Formula	Space group	System	Theory	Remark	Result	measured
CuPt-ordered InGaP2	R3m	+1% uniaxial strain along [0001]	PET-OMat-S (machine-learned potential)	-	atomic volume 23.8 Å^3/atom	-
magnesium gallium oxide	R3m	-	r2SCAN	-	polycrystalline transverse sound velocity 4.116 km/s; Debye temperature from elastic constants 629.8 K	-
GeO8SiSn2	Immm	under biaxial strain of +1% in the (001) plane	MACE-MPA-0 (machine-learned potential)	-	energy difference ΔE with respect to the unstrained lattice 3.899 meV/atom; mean in-plane normal stress in the tension-positive convention 5.729 GPa	-
TiCoNiGa	P4mm	on the lattice of TiCoNiAl	PBE	-	c-axis Drude plasma frequency 3.176 eV; product of resistivity and electron mean free path, averaged over directions 12.23 10⁻¹⁶ Ω m²; basal-plane ρλ 11.25 10⁻¹⁶ Ω m²; out-of-plane (c-axis) ρλ product 14.79 10⁻¹⁶ Ω m²	-
spinel Y2CdS4	Fd-3m	at 1.5 GPa	PBEsol	-	frequency of the lowest Γ-point optical mode (negative values denote imaginary frequencies) 48.80 1/cm; birefringence (ne − no) 0.000	-
Nb2SeTe7W2	P3m1	-	rev-vdW-DF2	-	formation energy from the elements -0.28 eV/atom	-
copper(I) chromite	C2/m	-	PBEsol	-	largest atomic spin magnetic moment 2.261 μ_B	CuCrO2 (R-3m): ordered moment 2.8 μB (single crystal, for Cr, 5 K, neutron diffraction)
SnGe	F-43m	-	LDA	doubtful	average DOS within approximately ±0.2 eV of the Fermi level 0.020 states/eV per atom	-
chalcopyrite AgAlSe2	I-42d	-	PBE	-	elastic stiffness constant C33 60.48 GPa; elastic stiffness constant C44 17.07 GPa; polycrystalline Poisson's ratio ν (Hill average) 0.380; longitudinal acoustic velocity (polycrystalline average) 3.960 km/s; polycrystalline transverse sound velocity 1.744 km/s; Debye temperature from elastic constants 199.2 K	-
Nb3W3Zn4	Amm2	-3.6% biaxial strain in the (010) plane	PBEsol	-	theoretical band-gap energy 0.00 eV	-
Ga6Al2TeSe7	P3m1	-	PBE+D3(BJ)	-	atomic volume 25.2 Å^3/atom	-
L10 FeNi	P4/mmm	uniaxial [001] strain of +1.6%	PBE	-	average DOS within approximately ±0.2 eV of the Fermi level 0.647 states/eV per atom; mean carrier speed at the Fermi energy 4.669 10⁵ m/s; spin polarisation near the Fermi level -41.58 %; largest atomic spin magnetic moment 2.635 μ_B; energy difference ΔE with respect to the unstrained lattice 1.604 meV/atom; stress along the uniaxial loading direction (positive for tension) 3.053 GPa	unstrained Fe0.5Ni0.5 (alloy, Fm-3m): ordered moment 2.54 μB (single crystal, for Fe, 300 K, disordered, neutron scattering)
Sc2TaNbRu4Si4	Pm	-	PBE	-	atomic volume 15.4 Å^3/atom	-
barium orthoplumbate	Pbam	-	PBEsol	-	static dielectric constant ε0 17.3	-
AgCuGa2Se4	I-4	-2% biaxial strain in the (001) plane	PBE	-	atomic volume 23.8 Å^3/atom	-
Zr3Ti4N7	C2/m	-	optB86b-vdW	-	average DOS within approximately ±0.4 eV of the Fermi level 0.407 states/eV per atom	-